Computed values

DFT (PBEsol) run on Pb2NbZrO6 in P4/mmm finished: volume = 13.6 Å^3/atom
DFT (PBEsol) run on GdRu2Ge2 in I4/mmm, +0.5% biaxial strain in the (001) plane finished: D(E) averaged from about 0.2 eV below to about 0.2 eV above EF = 0.566 states/eV per atom, spin polarization around the Fermi energy = -7.73 %, largest local spin magnetic moment μ_spin = 6.802 Bohr magnetons, energy difference ΔE with respect to the unstrained lattice = 0.488 meV per atom, average in-plane normal stress (+ tensile, − compressive) = 1.093 GPa
DFT (PBEsol) run on ordered Hf0.5Ti0.5O2 in Cmmm finished: relative energy E_rel (reference: P-4m2 structure) = -56.51 meV per atom
DFT-LDA run on 1T-NbTe2 in P-3m1, +3% biaxial strain in the (0001) plane, other dimensions held finished: D(E) averaged from about 0.2 eV below to about 0.2 eV above EF = 0.699 states/eV per atom, average Fermi velocity = 4.141 10⁵ m/s
rSCAN run on FePtMn2 in F-43m finished: total magnetic moment per atom = 2.67 μ_B/atom
DFT (PBE) run on ordered CuCl0.5Br0.5 in P3m1 finished: calculated direct gap Eg,dir = 0.442 eV
r2SCAN meta-GGA run on Pb3Zr2TiO9 in Amm2, -3% biaxial strain in the (100) plane (remark: doubtful) finished: electron effective mass = 1.56 m0
DFT (PBE) run on RhCo6Ni5 in P3m1, +1.6% uniaxial strain along [0001] finished: total magnetic moment per atom = 1.19 μ_B/atom
PBE+D3(BJ) run on ZrTe2 in P-3m1, +2% biaxial strain in the (0001) plane finished: frequency of the lowest Γ-point optical mode (negative values denote imaginary frequencies) = 100.7 cm⁻¹
HSE06@PBE run on ordered MoSe1.25S0.75 in Cm, +1% uniaxial strain along [010], other dimensions held finished: calculated direct gap Eg,dir = 1.897 eV
DFT (PBEsol) run on HfZr5C3N3 in Cm, on the lattice of HfTi5C3N3 finished: D(E) averaged from about 0.4 eV below to about 0.4 eV above EF = 0.205 states/eV per atom
optB88-vdW run on TaAl3 in Cmmm finished: D(E) averaged from about 0.2 eV below to about 0.2 eV above EF = 0.501 states/eV per atom, average Fermi velocity = 5.458 10⁵ m/s
DFT (PBEsol) run on Cu6SeS5 in Cm, -2.4% biaxial strain in the (010) plane, other dimensions held finished: D(E) averaged from about 0.4 eV below to about 0.4 eV above EF = 0.336 states/eV per atom, energy difference ΔE with respect to the unstrained lattice = 14.97 meV per atom
PET-OMat-S (machine-learned potential) run on TiWC in P3m1 finished: frequency of the lowest Γ-point optical mode (negative values denote imaginary frequencies) = 184.2 cm⁻¹
optB88-vdW run on SrSi2 in P4132, -4.5% biaxial strain in the (111) plane finished: volume = 22.3 Å^3/atom [measured: unstrained SrSi2 (P4332): volume = 23.04 Å³/atom (diffraction)]
HSE06 hybrid DFT run on KBiRu2O6 in Imm2 finished: largest local spin magnetic moment μ_spin = 1.427 Bohr magnetons